Y2MoAl3 [R-3m], on the lattice of Sc2MoAl3
functional: rSCAN
computed electronic band gap: 0.00 eV

monoclinic Sc2SnSiO7 [Cm]
functional: RS-DDH
computed minimum direct energy gap: 7.037 eV

MgV2O6 [C2/m], -0.8% biaxial strain in the (010) plane
functional: DFT (PBEsol)
computed minimum direct energy gap: 2.750 eV

β-BeO
functional: DFT (PBEsol)
low-frequency dielectric constant: 6.9
observed: BeO (P63mc): static permittivity = 6.8 (99.5% BeO ceramic)

tetragonal ZnIn2SnSb4 [I-42m]
functional: hybrid DFT (HSE06)
computed electronic band gap: 0.33 eV

Hf3Zn2Ga [P4/mmm]
functional: LAK
formation energy from the elements: -0.22 eV/atom

cubic perovskite CsMgCl3 [Pm-3m]
functional: DFT (r2SCAN)
lattice parameter a: 5.078 angstrom
density: 3.341 g/cc
avg. NN distance r_NN: 2.750 angstrom
average bond length from Cs to its 12 closest atoms: 3.591 angstrom
observed: CsMgCl3 (hexagonal, CsNiCl3 type, P63/mmc): density = 3.07 g/cm³ (single crystal, directly measured density)

monoclinic InAlGa2TeSe3 [Cm]
functional: rVV10
remark: doubtful: the gap is so narrow that the bands may be inverted
CBM effective mass: 0.08 m_0

MgRh2PdB [P4/mmm]
functional: SevenNet-l3i5 (machine-learned potential)
average volume per atom: 14.1 Å³ per atom

monoclinic SnO2 [Cc]
functional: DD-RSH-CAM
computed electronic band gap: 6.38 eV
observed: SnO2 (rutile, P42/mnm): band gap = 3.5 eV

SnSe2 [I-42d], -4.5% uniaxial strain along [110]
functional: PET-OMat-S (machine-learned potential)
lowest zone-center optical phonon frequency (negative if imaginary): 36.06 cm^-1

monoclinic InAl2GaBAs5 [Cm]
functional: DFT (LDA)
reciprocal of the direction-averaged inverse hole effective mass: 0.161 m_0

cubic AlN [F-43m]
functional: PET-MAD-S 1.6 (machine-learned potential)
average lattice thermal conductivity at 300 K: 282.1 W/mK
orientation-averaged phonon thermal conductivity at 300 K for isotopically pure material: 282.6 W/mK
observed: AlN (P63mc): thermal conductivity = 250 W/(m K) (ceramic)

tetragonal CaNi2Si2N [I4/mmm]
functional: hybrid DFT (HSE06)
average volume per atom: 13.5 Å³ per atom

palmierite-type Ba3Nb2O8 [R-3m], -1.6% biaxial strain in the (0001) plane
functional: DFT (PBEsol)
strain energy: 2.670 meV per atom
⟨σ_∥⟩ (tension positive): -1.610 GPa

orthorhombic Au5Ag [Cmmm]
functional: DFT (r2SCAN)
remark: without LO-TO splitting
highest optical phonon frequency at Γ: 146 cm^-1

In2SnSb [R3m]
functional: DFT (PBEsol)
lowest zone-center optical phonon frequency (negative if imaginary): 57.93 cm^-1

AgGaTe2 [P-4m2]
functional: DFT (LDA)
computed electronic band gap: 0.00 eV
observed: AgGaTe2 (chalcopyrite, I-42d): band gap = 1.32 eV (298 K, direct)

orthorhombic SrZn2O3 [Immm], -1.5% biaxial strain in the (001) plane
functional: DFT (r2SCAN)
average volume per atom: 12.2 Å³ per atom

Mg3Hg3S4Se2 [P4mm]
functional: DFT (r2SCAN)
density: 6.484 g/cc
avg. NN distance r_NN: 2.675 angstrom
lattice parameter a: 3.828 angstrom
unit cell dimension c: 16.80 angstrom
avg. NN distance at the Hg site (6 neighbors): 2.760 angstrom

vacancy-ordered double perovskite Rb2TeBr6 [Fm-3m], on the lattice of Cs2TeBr6
functional: PBEsol+SOC
CBM effective mass: 0.48 m_0

tetragonal BaNi2P2 [I4/mmm], at 1.5 GPa
functional: optPBE-vdW
lowest zone-center optical phonon frequency (negative if imaginary): 97.70 cm^-1

Cd6Hg2Se5Te3 [P3m1]
functional: DFT (r2SCAN)
density: 6.140 g/cc
avg. NN distance r_NN: 2.705 angstrom
lattice parameter a: 4.458 angstrom
unit cell dimension c: 29.12 angstrom
avg. NN distance at the Hg site (4 neighbors): 2.733 angstrom

orthorhombic SnC [Imm2]
functional: DFT (LDA)
average volume per atom: 15.5 Å³ per atom

monoclinic SnPbGe3Si3 [Pm]
functional: SevenNet-0 (machine-learned potential)
lowest zone-center optical phonon frequency (negative if imaginary): 39.04 cm^-1

zircon-type YVO4
functional: PET-OMAD-S+D3(BJ) (machine-learned potential)
average lattice thermal conductivity at 300 K: 8.137 W/mK
κ_L perpendicular to c at 300 K: 6.727 W/mK
lattice thermal conductivity parallel to c (300 K): 10.96 W/mK
orientation-averaged phonon thermal conductivity at 300 K for isotopically pure material: 8.146 W/mK
observed: thermal conductivity = 7 W/(m K) (single crystal, along a, undoped, approximate literature average), thermal conductivity = 8.9 W/(m K) (in the basal plane, 295 K, quasi-one-dimensional flash method), thermal conductivity = 12.1 W/(m K) (along c, 295 K, quasi-one-dimensional flash method)

AsSe4SF [P1]
functional: rVV10
⟨d_NN⟩ for Se: 2.337 angstrom

Ba4SeTe3 [Pmmm]
functional: r2SCAN+D4
low-frequency dielectric constant: 12.3

rhombohedral NiCo3Si4 [R3]
functional: TASK
mean density of states in a window of roughly ±0.2 eV centred on E_F: 0.363 states/eV per atom

epsilon-Hf3N2, at 4.5 GPa
functional: DFT (PBEsol)
mean density of states in a window of roughly ±0.2 eV centred on E_F: 0.344 states/eV per atom

hexagonal Cs2AgAuTe2 [P-6m2], +0.5% uniaxial strain along [0001]
functional: DFT (r2SCAN)
remark: without LO-TO splitting
highest optical phonon frequency at Γ: 135 cm^-1

kesterite Cu2ZnGeS4 [I-4]
functional: hybrid DFT (HSE06)
formation energy from the elements: -0.59 eV/atom